Formula  Symmetry  Functional  Average volume per atom [Å³/atom]  experimental value
Y<sub>4</sub>BiSe<sub>2</sub>  Cmcm, No. 63  r²SCAN+rVV10  26.9  -
LaCoRhSi<sub>2</sub>  I-4m2, No. 119  r²SCAN  17.1  -
Sc2Zr5Al  Amm2  r²SCAN  22.6  -
Mg<sub>2</sub>Co<sub>12</sub>P<sub>7</sub>  P-6, No. 174  r²SCAN  11.2  volume 11.74 Å³/atom (diffraction)
VCo<sub>2</sub>Ni  P4/mmm, No. 123  r²SCAN  10.9  -
Y<sub>4</sub>RhAl<sub>3</sub>  Pmm2, No. 25  r²SCAN  24.0  -
LaY<sub>7</sub>Sc<sub>2</sub>  Immm, No. 71  r²SCAN  32.2  -
Hf<sub>2</sub>V<sub>2</sub>O<sub>8</sub>(SO<sub>4</sub>)  Cc, No. 9  r²SCAN  16.6  -
NaAg<sub>4</sub>Br<sub>6</sub>  Amm2, No. 38  r²SCAN+rVV10  25.0  -
WTc<sub>2</sub>Se<sub>4</sub>  P1, No. 1  r²SCAN  21.5  -
LiTlPb<sub>2</sub>Br<sub>6</sub>  R3, No. 146  r²SCAN+rVV10  33.6  -
LaNiGa<sub>2</sub>Ge  Imm2, No. 44  r²SCAN  18.4  -
SrPt<sub>2</sub>GaAl  I-4m2, No. 119  r²SCAN  19.9  -
Ag3ZnIn2  C2/c  r²SCAN  19.0  -
Cu2PtGa  F-43m  r²SCAN  13.2  -
Rb<sub>2</sub>KPu<sub>2</sub>O<sub>7</sub>  I4/mmm, No. 139  r²SCAN  17.2  -
Ho<sub>4</sub>Ni<sub>13</sub>C<sub>4</sub>  Cmmm, No. 65  r²SCAN  12.5  -
La<sub>3</sub>Ni<sub>2</sub>O<sub>7</sub> (bilayer lanthanum nickelate)  I4/mmm, No. 139  r²SCAN+U  12.5  La3Ni2O7 (Cmcm): volume 12.56 Å³/atom (diffraction)
CaPd<sub>4</sub>In<sub>2</sub>Ga  R-3m, No. 166  r²SCAN  18.0  -
Na<sub>6</sub>SeO<sub>6</sub>  R-3, No. 148  r²SCAN  12.3  -
SrPd<sub>4</sub>Au<sub>8</sub>  I4/mmm, No. 139  r²SCAN  18.4  -
Cs<sub>3</sub>K<sub>2</sub>CuP<sub>2</sub>  R-3m, No. 166  r²SCAN+rVV10  32.4  -
Mg<sub>3</sub>(PO<sub>4</sub>)<sub>2</sub> (trimagnesium phosphate)  P-1, No. 2  r²SCAN  10.9  Mg3(PO4)2 (P21/c): volume 12.18 Å³/atom (diffraction)
Sr<sub>2</sub>MgPd<sub>3</sub>Al<sub>4</sub>  P-4m2, No. 115  r²SCAN  21.0  -